Computed values

HfWMo2N4 (C2/m), +3% biaxial strain in the (001) plane / DFT (r2SCAN) / average volume per atom 10.9 Å^3/atom
C3HfTa2 (P-3m1), uniaxial strain ε = -1% along [1-100] / SevenNet-0 (machine-learned potential) / average volume per atom 11.6 Å^3/atom
CoNiPd2 (Cm) / DFT (PBEsol) / average volume per atom 12.7 Å^3/atom
Bi2O6Te (R-3) / DFT (PBEsol) / average volume per atom 15.5 Å^3/atom
RhIrO4 (Cmmm) / MACE-MPA-0 (machine-learned potential) / average volume per atom 11.0 Å^3/atom
BiBr6Cs2Tl (Fm-3m) / DFT (PBE) / average volume per atom 44.2 Å^3/atom
InScN2 (P3m1), -2% uniaxial strain along [1-100] / MACE-MPA-0+D3(BJ) (machine-learned potential) / average volume per atom 14.7 Å^3/atom
β-silicon nitride (P63/m), pressurized to 8 GPa / GFN1-xTB (tight binding) / average volume per atom 10.9 Å^3/atom; vs observed: Si3N4 (P63/m) at ambient pressure: volume 10.40 Å³/atom (295 K, diffraction)
chalcopyrite copper aluminum telluride, uniaxial strain ε = -2.4% along [110] / DFT (PBEsol) / average volume per atom 26.9 Å^3/atom
AlIn5Sb6 (Immm) / DFT (PBE) / average volume per atom 27.5 Å^3/atom
CoFe2Ni (P4/mmm) / DFT (PBEsol) / average volume per atom 11.0 Å^3/atom
fluorite-type strontium chloride (Fm-3m) / DFT (PBEsol) / average volume per atom 27.5 Å^3/atom; vs observed: volume 28.23 Å³/atom (diffraction)
Ag2GePbS4 (Ama2) / PET-MAD-S 1.6 (machine-learned potential) / average volume per atom 25.0 Å^3/atom
AlGaInN3 (P3m1), ε_biax = +0.75% in the (0001) plane / DFT (PBEsol) / average volume per atom 12.5 Å^3/atom
Fe7Co (P2/m), -0.8% biaxial strain in the (100) plane / MEAM (force field) / average volume per atom 11.5 Å^3/atom
WC-type vanadium monocarbide / DFT (PBE) / average volume per atom 9.3 Å^3/atom; vs observed: VC (Fm-3m): volume 9.14 Å³/atom (diffraction)